Simulation summary

At the HSEsol level, AgAl3As2Te2 in P-4m2 shows a formation energy from the elements of -0.50 eV/atom.
According to r²SCAN with independent particles and HSE06's gap, where absorption reaches 1 per μm, CuPt-ordered Ga0.5Al0.5As (gap: HSE06, wavelength: 193, thickness: 500) has a photon energy at which the absorption coefficient reaches 1 μm⁻¹ of 1.78 eV.
According to Boltzmann equation in r²SCAN, LN-type zinc metastannate has a coherence fraction κC/(κP + κC) at 300 K from r2SCAN BTE calculations of 5.23 %, a κL,max/κL,min (r2SCAN, 300 K) of 1.16, a κ_lat along the lowest-conductivity axis (T = 300 K, r²SCAN) of 7.49 W/(m K), a mean fractional phonon linewidth ⟨Γ/ω⟩ at T = 300 K from r²SCAN of 2.3 % and an average κL at 300 K (BTE, r2SCAN) of 7.88 W/(m K).
At the Boltzmann equation in r²SCAN level, orthorhombic strontium azide in Fddd, orthorhombic shows a coherence fraction κC/(κP + κC) at 300 K from r2SCAN BTE calculations of 25.00 %, a κph anisotropy ratio (max/min, 300 K, r2SCAN-BTE) of 1.45, a smallest principal value of the lattice thermal conductivity tensor at 300 K from the Boltzmann transport equation with r²SCAN of 1.26 W/(m K), a r2SCAN Boltzmann-equation mean phonon linewidth relative to frequency at 300 K of 7.70 %, an average κL at 300 K (BTE, r2SCAN) of 1.57 W/(m K) and a r²SCAN κl,avg at T = 300 K and grain size d = 50 nm of 1.2 W/(m K).
At the r2SCAN level, tetragonal Tb5Tl3 (112) in I4/mcm, tetragonal shows a γ_surf of 1.07 J/m^2.
At the r2SCAN level, rhombohedral ZrNbC2 in R-3m, rhombohedral shows a phonon-limited resistivity at 300 K along the most conductive direction (r2SCAN) of 20.34 micro-ohm cm.
At the an optimally tuned hybrid with spin-orbit coupling level, orthorhombic barium magnesium fluoride in Cmc2_1, orthorhombic shows a calculated band gap Eg of 12.41 eV. Experimentally, it has an optical gap of 9.5 eV (absorption onset from transmission and excitation spectra).
According to r2SCAN, Fe6BC in Pmc21 has a total magnetic moment per atom of 1.77 Bohr magnetons per atom.